When tetragonal Sr₂ZrNbO₆ [I4/m] is calculated with DFT-PBE, the average volume per atom is 13.8 Å³/atom.
We ran DFT-PBEsol on zinc-blende zirconium carbide [F4̄3m] and found that its average volume per atom is 16.1 Å³/atom. Measurements on ZrC (Fm-3m) find a volume of 12.98 Å³/atom (298 K, diffraction).
We ran GFN1-xTB (tight binding) on rhombohedral Ge₂C₃ [R3m] (pressurized to 6 GPa) and found that its average volume per atom is 10.7 Å³/atom.
When hcp Hf [P63/mmc] (at 1.5 GPa) is calculated with DFT-PBE, the average volume per atom is 22.3 Å³/atom. Experiment gives Hf (P63/mmc) at ambient pressure a volume of 22.38 Å³/atom (diffraction).
When tetragonal ZrNbCN [P4mm] is calculated with DFT-PBE, the average volume per atom is 11.8 Å³/atom.
We ran DFT-PBE on Cd4Zn2S5Te [P3m1] and found that its average volume per atom is 25.6 Å³/atom.
We ran DFT (LDA) on hexagonal manganese telluride [P6₃/mmc] (-1.2% (0001) biaxial strain) and found that its average volume per atom is 17.0 Å³/atom. When unstrained MnTe (Fm-3m) is measured, the volume is 26.73 Å³/atom (diffraction).
When trigonal Hf₄Nb [P3̄m1] (pressurized to 1.5 GPa) is calculated with PET-OMat-S (machine-learned potential), the average volume per atom is 21.5 Å³/atom.